Benchmark for double perovskite Ba2GdSbO6

Lattice constant a: calculated: DFT (PBEsol) 8.459 Å; DFT (PBE) 8.579 Å; PBE+U 8.57 Å | expt.: 8.48 Å (300 K, synchrotron powder XRD); 8.488 Å
Density: calculated: DFT (PBEsol) 7.128 g/cm³; DFT (PBE) 6.835 g/cm³; DFT (r2SCAN) 7.04 g/cm³ | expt.: 7.054 g/cm³
Band gap: calculated: DFT (PBE) 3.46 eV; SCAN+rVV10 4.40 eV; LC-ωPBE 11.22 eV; PBEsol+U+SOC 3.81 eV; DFT (LDA) 3.57 eV; OFR2 3.94 eV; hybrid DFT (HSE06) 5.63 eV; DD-r2SCANH 6.55 eV; r2SCAN+SOC 4.60 eV; DFT (r2SCAN) 4.57 eV; PBE0 5.87 eV; PBEsol+SOC 3.66 eV; GAM 2.51 eV; DFT (PBEsol) 3.74 eV | expt.: 4.46 eV (UV-Vis reflectance)